DFT results

Task: estimate the PW91 result for tantalum germanide (TaGe) (F-43m).
Answer: DOS within ~0.2 eV of EF 0.863 states/eV per atom, average band velocity magnitude at EF 3.631 10⁵ m/s, elastic constant C11 102.3 GPa, elastic constant C12 91.17 GPa and elastic constant C44 -14.91 GPa

Q: What does DFT (PBEsol) give for Ca2N (R-3m) (on the lattice of Sr2N)?
A: The DOS within ~0.2 eV of EF is 0.309 states/eV per atom, the average band velocity magnitude at EF is 4.675 10⁵ m/s, the Drude ħω_p (rms average over x, y and z) is 2.501 eV, the free-carrier plasma energy in the ab plane is 3.019 eV, the unscreened plasma frequency along c is 0.732 eV and the (ρλ)_avg over directions is 37.13 10⁻¹⁶ Ω m².
As measured, unstrained Ca2N (R-3m) has a plasma energy of 2.78 eV (Drude-Lorentz fit to reflectivity).

Task: estimate the TPSS result for manganese nickel tin germanide (Mn5NiSnGe) (Amm2).
Answer: DOS within ~0.2 eV of EF 0.780 states/eV per atom, spin polarisation near the Fermi level 3.50 % and maximum local spin moment 2.079 Bohr magnetons

Task: estimate the rSCAN result for tantalum niobium carbide (TaNbC2) (P-6m2).
Answer: DOS within ~0.2 eV of EF 0.421 states/eV per atom

Q: What does DFT (LDA) give for Si2GeSn (P3m1) ((0001) plane strained biaxially by -4.5%, remaining dimensions unchanged)?
A: The DOS within ~0.2 eV of EF is 0.223 states/eV per atom, the E_strain is 51.21 meV per atom and the mean in-plane normal stress in the tension-positive convention is -8.824 GPa.

Q: What does DFT (LDA) give for β-NiMn?
A: The DOS within ~0.2 eV of EF is 0.946 states/eV per atom, the average band velocity magnitude at EF is 3.154 10⁵ m/s, the spin polarisation near the Fermi level is -42.44 %, the GH is 56.69 GPa, the polycrystalline Young's modulus (Hill) is 154.8 GPa and the elastic constant C11 is 214.3 GPa.

Q: What does rSCAN give for LaSbFe2O6 (R3)?
A: The DOS within ~0.2 eV of EF is 0.477 states/eV per atom, the spin polarisation near the Fermi level is -29.41 % and the maximum local spin moment is 3.757 Bohr magnetons.

Task: estimate the DFT (PBE) result for NbMnO2S2 (Pm) (at a pressure of 8 GPa).
Answer: DOS within ~0.2 eV of EF 0.483 states/eV per atom, spin polarisation near the Fermi level -4.27 % and maximum local spin moment 2.766 Bohr magnetons

Q: What does revPBE give for the La-Zn-Pt compound LaZn2Pt3 (Cmmm) (+1.6% axial strain in the [010] direction) (remark: doubtful: the k-mesh, or the interpolation on it, may be too coarse)?
A: The DOS within ~0.2 eV of EF is 0.520 states/eV per atom.

Q: What does DFT (PBEsol) give for Nb4HfC2N3 (R3m) (at a pressure of 16 GPa)?
A: The DOS within ~0.2 eV of EF is 0.307 states/eV per atom.

Task: estimate the PBE+SOC result for the Hg-Cd compound Hg3Cd (P63/mmc) (in the unit cell of Ag3Cd) (remark: doubtful).
Answer: DOS within ~0.2 eV of EF 0.282 states/eV per atom

Q: What does DFT (PBE) give for Au3In3N2Bi2 (P4mm)?
A: The DOS within ~0.2 eV of EF is 0.457 states/eV per atom.

Task: estimate the DFT (LDA) result for cobalt nickel telluride (CoNiTe2) (P-3m1) (+2% axial strain in the [0001] direction).
Answer: DOS within ~0.2 eV of EF 0.817 states/eV per atom and average band velocity magnitude at EF 3.255 10⁵ m/s

Task: estimate the DFT (LDA) result for PtSeTe (P3m1).
Answer: DOS within ~0.2 eV of EF 0.339 states/eV per atom, GH 36.78 GPa, polycrystalline Young's modulus (Hill) 95.56 GPa, elastic constant C11 173.6 GPa, elastic constant C12 66.64 GPa and elastic constant C13 58.16 GPa

Q: What does DFT (r2SCAN) give for hafnium platinum germanide (HfPtGe2) (Pmn21) (+2% isotropic strain within the (001) plane)?
A: The DOS within ~0.2 eV of EF is 0.355 states/eV per atom, the E_strain is 7.817 meV per atom and the mean in-plane normal stress in the tension-positive convention is 3.477 GPa.

Q: What does DFT (LDA) give for Sn4C3Ge (P3m1)?
A: The DOS within ~0.2 eV of EF is 0.176 states/eV per atom.

Task: estimate the rVV10 result for Ni4GeSi3 (R3) (+1.2% isotropic strain within the (0001) plane).
Answer: DOS within ~0.2 eV of EF 0.358 states/eV per atom

Task: estimate the LDA+U result for lead copper cadmium oxide (Pb2CuCdO4) (P4/mmm).
Answer: DOS within ~0.2 eV of EF 0.106 states/eV per atom

Q: What does DFT (PBE) give for NiAuSn8 (C222)?
A: The DOS within ~0.2 eV of EF is 0.388 states/eV per atom.

Task: estimate the WC result for ζ′-SnAu5.
Answer: DOS within ~0.2 eV of EF 0.291 states/eV per atom

Q: What does DFT (LDA) give for a two-dimensional (2D) nanosheet of TiSSe?
A: The DOS within ~0.2 eV of EF is 0.275 states/eV per atom.

Task: estimate the DFT (PBEsol) result for strontium ruthenium tin oxide (Sr2RuSnO6) (I4/m) (-1.6% isotropic strain within the (001) plane).
Answer: DOS within ~0.2 eV of EF 0.505 states/eV per atom, spin polarisation near the Fermi level -99.57 %, maximum local spin moment 1.371 Bohr magnetons, E_strain 6.193 meV per atom and mean in-plane normal stress in the tension-positive convention -4.710 GPa

Task: estimate the rev-vdW-DF2 result for cadmium magnesium selenide (CdMgSe2) (P-6m2) (remark: doubtful).
Answer: DOS within ~0.2 eV of EF 0.083 states/eV per atom

Q: What does BLYP give for CoFe (P4/mmm)?
A: The DOS within ~0.2 eV of EF is 1.050 states/eV per atom, the spin polarisation near the Fermi level is -48.81 % and the maximum local spin moment is 2.387 Bohr magnetons.
When Fe0.5Co0.5 (alloy) is measured, the ordered moment is 2.9 μB (for Fe, neutron diffraction).